DFT results

Formula	Space group	System	Theory	Remark	Result	experimental value
ordered Mg₀.₂₅Cd₀.₇₅Se	C2/m	-	WC	-	electronic density of states near the Fermi level (within about 0.2 eV) 0.119 states/eV per atom	-
Ag₂Ta₅W	P4̄m2	-	HISS	-	electronic density of states near the Fermi level (within about 0.2 eV) 0.944 states/eV per atom	-
VHf₃N	Pm3̄m	at the lattice parameters of Hf₃TaN	WC	-	electronic density of states near the Fermi level (within about 0.2 eV) 0.804 states/eV per atom; largest local magnetic moment (spin contribution) 0.000 μ_B	-
BiNiO3	R3m	-	MS-B86bl	-	electronic density of states near the Fermi level (within about 0.2 eV) 0.124 states/eV per atom; spin polarisation of the electronic states near the Fermi level 96.95 %; largest local magnetic moment (spin contribution) 1.006 μ_B	BiNiO3 (P-1): ordered moment = 1.76 μB (for Ni, 5 K, neutron powder diffraction)
ordered Hf₀.₅Zr₀.₅Ag₄	C2/m	+2.4% [100] uniaxial strain	r2SCAN+SOC	-	electronic density of states near the Fermi level (within about 0.2 eV) 0.410 states/eV per atom	-
Co₄VSi₅	P3m1	-	r2SCAN	-	electronic density of states near the Fermi level (within about 0.2 eV) 0.498 states/eV per atom	-
HTT NiLa₂O₄	-	[100], [001] shear strain component = +5.4%	PBEsol	not the ground state	electronic density of states near the Fermi level (within about 0.2 eV) 0.262 states/eV per atom; spin polarisation of the electronic states near the Fermi level -58.17 %; largest local magnetic moment (spin contribution) 0.362 μ_B	unstrained NiLa2O4 (P42/ncm): ordered moment = 1.7 μB (for Ni, roughly)
Pd2Ge	P63/mmc	-	PBEsol	-	electronic density of states near the Fermi level (within about 0.2 eV) 0.512 states/eV per atom	-
Pb₃Y	Pm3̄m	-	LDA	doubtful	electronic density of states near the Fermi level (within about 0.2 eV) 0.523 states/eV per atom; Fermi-surface average of v_F 6.102 10⁵ m/s	-
Ca3PdGa3Ge2	P-62m	+2% biaxial strain in the (0001) plane	r2SCAN	-	electronic density of states near the Fermi level (within about 0.2 eV) 0.290 states/eV per atom; ΔE vs. the undeformed cell 5.601 meV/atom; average of the two in-plane principal stresses (tension taken as positive) 2.329 GPa	-
BiCoLa₄Sb	Amm2	-1.5% [100] uniaxial strain	r2SCAN+rVV10	-	electronic density of states near the Fermi level (within about 0.2 eV) 0.657 states/eV per atom; ΔE vs. the undeformed cell 2.065 meV/atom; uniaxial normal stress (compression negative) -1.567 GPa	-
TlGaFe₆	P4/mmm	-	HSE06	-	electronic density of states near the Fermi level (within about 0.2 eV) 0.365 states/eV per atom; spin polarisation of the electronic states near the Fermi level -35.08 %; largest local magnetic moment (spin contribution) 2.977 μ_B	-
TlBaO₃	Pm3̄m	-	optB88-vdW	-	electronic density of states near the Fermi level (within about 0.2 eV) 0.716 states/eV per atom	-
ReHf₂S₃Se₃	Cm	+1% isotropic strain within the (001) plane	HISS	-	electronic density of states near the Fermi level (within about 0.2 eV) 0.101 states/eV per atom	-
SrCuSb	P4/nmm	-	r2SCAN	-	electronic density of states near the Fermi level (within about 0.2 eV) 0.101 states/eV per atom	-
Hf2Re3Fe	R-3m	-	optPBE-vdW	-	electronic density of states near the Fermi level (within about 0.2 eV) 0.899 states/eV per atom; spin polarisation of the electronic states near the Fermi level -15.06 %; largest local magnetic moment (spin contribution) 1.978 μ_B	-
V₂S₃	R3̄c	-	WC	doubtful: the average over energy may be far from the value at the Fermi level itself, and can even change the other way	electronic density of states near the Fermi level (within about 0.2 eV) 0.621 states/eV per atom	-
MAX-phase GaMo₂C	-	uniaxial strain ∥ [112̄0]: +1.5%, transverse dimensions constant	optB86b-vdW	-	electronic density of states near the Fermi level (within about 0.2 eV) 0.593 states/eV per atom	-
Os₆BSi₂	P6̄2m	at the lattice parameters of Fe₆BSi₂	HSEsol	-	electronic density of states near the Fermi level (within about 0.2 eV) 0.444 states/eV per atom	-
CdSe	P6₃/mmc	-	WC	-	electronic density of states near the Fermi level (within about 0.2 eV) 0.060 states/eV per atom	-
PbHgCuAgS₄	I4̄	-	BEEF-vdW	-	electronic density of states near the Fermi level (within about 0.2 eV) 0.197 states/eV per atom	-
Al₂FeZr₄O	P3̄m1	-	r2SCAN	-	electronic density of states near the Fermi level (within about 0.2 eV) 0.619 states/eV per atom	-
Pd5Cu	P4/mmm	-	TM	-	electronic density of states near the Fermi level (within about 0.2 eV) 1.750 states/eV per atom	-
VZr₃CN₃	P4/mmm	at the lattice parameters of Zr₃HfCN₃	HSE06	-	electronic density of states near the Fermi level (within about 0.2 eV) 0.241 states/eV per atom; spin polarisation of the electronic states near the Fermi level 35.28 %; largest local magnetic moment (spin contribution) 2.156 μ_B	-